* hexagonal Fe₃Ge (P6₃/mmc): DFT-LDA DOS near EF (about ±0.2 eV) 1.384 states/eV per atom, spin polarization near the Fermi level -24.95 %, maximum spin magnetic moment on a single atom 1.290 μ_B; vs observed: ordered moment 2 μB (hexagonal kagome, Mn3Sn type, for Fe)